formula, symmetry, theory, remark, energy of formation [eV per atom], measured
TiTaSiGe, #25, RPBE, doubtful: it includes the strain energy of another functional's geometry, -0.29, -
SnTiPb2O6, #123, SevenNet-0 (machine-learned potential), -, -1.86, -
WB2, R-3m, SevenNet-0 (machine-learned potential), -, -0.43, -
m-hafnium oxide, -, DFT-PBE, doubtful: it includes the strain energy of another functional's geometry, -3.45, "formation enthalpy -1145 kJ/mol (298 K, Barin thermochemical tables)"